| Crystal | Space group | Case | Method | Calculated E_g [eV] | experiment |
|---|---|---|---|---|---|
| ZnCd2Se3 | P3m1 | - | GW (G0W0@PBE) | 1.11 | ZnCd2Se3 (alloy, P63mc): band gap = 1.99 eV (295 K, photoluminescence) |
| HfZr2TiN4 | Pmm2 | -1% biaxial strain in the (001) plane | SCAN | 0.00 | - |
| calcite-type zinc carbonate | - | (10-10)-plane biaxial strain: -1.5% | mBJ | 6.08 | - |
| AlGaB2N4 | P1 | P1 configuration, 54% heteroatomic pairs | HSE06@PBE | 5.00 | - |
| ZnGaAlO4 | R3m | - | PBEsol+D3(BJ) | 1.99 | - |
| cadmium gallate spinel | - | (001)-plane biaxial strain: +0.5% | RPBE | 1.91 | unstrained CdGa2O4 (Fd-3m): band gap = 3.5 eV (powder, diffuse reflectance) |
| strontium nitride bromide | R-3m | fixed Sr2NCl cell | r2SCAN meta-GGA | 2.07 | - |
| ZrSiC2 | P3m1 | P3m1 configuration, 38% heteroatomic pairs | GGA-PBE | 0.19 | - |